[r2SCAN] orthorhombic ScFe₃Si₂ (Pmmn, no. 59): average energy of a set of vacancies = 1.58 eV
[HSEsol] monoclinic PbMg₁₅Te₈S₈ (C2, no. 5): calculated bandgap = 2.5 eV
[HSE06] YSc3O6 (Ia-3): calculated direct band gap = 5.48 eV, calculated fundamental gap including spin–orbit effects = 5.43 eV, mass density = 4.22 g/cm^3, energy relative to competing phases = 33 meV/atom
[r2SCAN+rVV10] tetragonal Hg₄BeSe₅ (I4̄, no. 82): modulus of elasticity in shear = 18 GPa, modulus of elasticity in tension = 48 GPa
[r2SCAN] tetragonal Zr₃Pt₄Sb₄ (I4̄2m, no. 121): mean atomic volume = 23 Å3/atom
[r2SCAN] orthorhombic Y₂Co₃Ga₉ (Cmcm, no. 63): modulus of elasticity in shear = 76 GPa, modulus of elasticity in tension = 189 GPa
[RPBE] rhombohedral ordered Zr₀.₇₅Ti₀.₂₅N (R3̄m, no. 166), (011̄8) surface: RPBE-calculated hydrogen adsorption energy ΔE_H* = -0.07 eV, E_ads of OH (RPBE) = -1.312 eV, RPBE ΔΔE_ads (H − OH) = 1.25 eV
[r2SCAN+rVV10] alpha-Li₂O: mean atomic volume = 8 Å3/atom [experimental value: volume 8.22 Å³/atom (diffraction)]
[r2SCAN] Dy2InTe (Cmcm): modulus of elasticity in shear = 37 GPa, modulus of elasticity in tension = 93 GPa
[r2SCAN+rVV10] FeIn31Te16S32 (Cm): formation energy from the elements = -0.6 eV atom⁻¹
[r2SCAN+rVV10] monoclinic RbHoP₂O₇ (P2₁/c, no. 14): modulus of elasticity in shear = 26 GPa, modulus of elasticity in tension = 65 GPa
[r2SCAN+U] tetragonal CaMo₂O₄ (I4₁/amd, no. 141): magnetization M = 0.0 Bohr magnetons per atom